1. BeZn3Se4 (space group R3m): r²SCAN average volume per atom 21 Å^3/atom
2. monoclinic Y3In2Al3N8 (space group #8), -1.6% biaxial strain parallel to (001): PBEsol first-shell N bond distance (max.) 2.431 Å, strain perpendicular to the (001) plane 1.299 %
3. cubic SnNbO3 (space group #221): PBEsol average volume per atom 13 Å^3/atom
4. tetragonal YbSnWO6 (space group #99), at 3 GPa: LDA mean density of states in a window of roughly ±0.2 eV centred on E_F 0.690 states/eV per atom
5. B2 CsBr, at 6 GPa: r2SCAN+D3(BJ) average volume per atom 32 Å^3/atom
6. Hf2ZrGeO8 (space group P-4m2): PBE CBM effective mass 0.36 m_e
7. wurtzite AlN, -0.75% biaxial strain parallel to (0001): PBE average volume per atom 11 Å^3/atom; vs experiment: unstrained AlN (P63mc): volume = 10.43 Å³/atom (diffraction)
8. tetragonal InPS4 (space group #82): PBE0@PBE computed lowest direct bandgap 4.268 eV; vs experiment: band gap = 3.44 eV
9. orthorhombic CoPdSbAs (space group #25), -2.4% biaxial strain parallel to (001): r²SCAN first-shell Pd bond distance (max.) 2.778 Å, strain perpendicular to the (001) plane 2.888 %
10. orthorhombic Nb2CN (space group #44), +3% biaxial strain parallel to (010): r²SCAN mean density of states in a window of roughly ±0.2 eV centred on E_F 0.548 states/eV per atom, Fermi velocity averaged over the Fermi surface 3.339 10⁵ m/s, ΔE vs. the undeformed cell 40.40 meV atom⁻¹, mean in-plane normal stress in the tension-positive convention 18.11 GPa
11. antiperovskite Ca3PbO (space group Pm-3m), +2% uniaxial strain along [110]: MACE-MPA-0 (machine-learned potential) softest optical mode frequency at q = 0 (negative if unstable) 78.81 cm⁻¹
12. monoclinic WSTe (space group #6): vdW-DF-C09 (remark: doubtful: it includes the strain energy of another functional's geometry) energy per atom referenced to the R3m-ordered phase with 40% unlike pairs -52.78 meV atom⁻¹
13. orthorhombic BaMgTi2O6 (space group #25): MACE-MPA-0+D3(BJ) (machine-learned potential) isotropic shear modulus μ (Hill approximation) 39.69 GPa, isotropic Young's modulus in the Voigt–Reuss–Hill (VRH) scheme 97.63 GPa, polycrystalline Poisson's ratio ν (Hill average) 0.230, aggregate compressional wave velocity V_P 5.043 km s⁻¹, polycrystalline transverse sound velocity 2.986 km s⁻¹, Debye temperature from elastic constants 416.8 K
14. ScAsSe2Te, sheet: HSE06 (remark: doubtful) E_vac − E_CBM 4.9 eV
15. WTe2, free-standing 2D crystal, uniaxially strained in-plane by +3%, normal to a shortest lattice vector: PBEsol mean density of states in a window of roughly ±0.2 eV centred on E_F 0.231 states/eV per atom, ΔE vs. the undeformed cell 10.29 meV atom⁻¹, σ_2D (uniaxial, tensile positive) 2.840 N/m
16. Ge3Si3N8 (space group R3), -0.8% biaxial strain in the (10-10) plane: PBEsol (remark: doubtful) reciprocal of the direction-averaged inverse hole effective mass 1.411 m_e
17. rhombohedral Bi2Se3: PBE0@PBE computed electronic band gap 1.0 eV; vs experiment: band gap = 0.3 eV (rhombohedral, single crystal)
18. rhombohedral Zn2SSe (space group #160), +0.8% uniaxial deformation along [0001]: PBE ΔE vs. the undeformed cell 0.427 meV atom⁻¹, uniaxial tensile stress (negative in compression) 0.715 GPa
19. ideal β-cristobalite SiO2: PBEsol (remark: without LO-TO splitting) maximum zone-center phonon frequency (no LO-TO splitting) 1189 cm⁻¹; vs experiment: SiO2 (rutile (stishovite), P42/mnm): highest zone-centre phonon = 967 cm⁻¹ (Raman scattering)
20. InNbS4 (space group R-3m): PBE (remark: doubtful: it includes the strain energy of another functional's geometry) ΔE_f -0.5 eV per atom
21. rhombohedral Sb3AsSe3 (space group #160): PBE+D3 (remark: doubtful) CBM effective mass 0.76 m_e
22. cubic IrSi (space group #198): vdW-DF-C09 computed electronic band gap 0.0 eV
23. triclinic Hf3WO8 (space group #1): r2SCAN+rVV10 (remark: doubtful: it includes the strain energy of another functional's geometry) ΔE_f -3.4 eV per atom
24. GaAlNBi (space group Pmm2): PBE+D3(BJ) (remark: doubtful) Fermi velocity averaged over the Fermi surface 7.222 10⁵ m/s